| formula | space group | case | measured | functional | remark | top zone-centre optical mode [cm⁻¹] |
|---|---|---|---|---|---|---|
| anatase TiO2 | - | applied [100]–[001] shear of +1.5% | unstrained TiO2 (anatase, I41/amd): highest zone-centre phonon 639 cm⁻¹ (powder, Raman) | GGA-PBEsol | without LO-TO splitting | 619 |
| AlNbO4 | F-43m | - | - | r²SCAN | without LO-TO splitting | 1049 |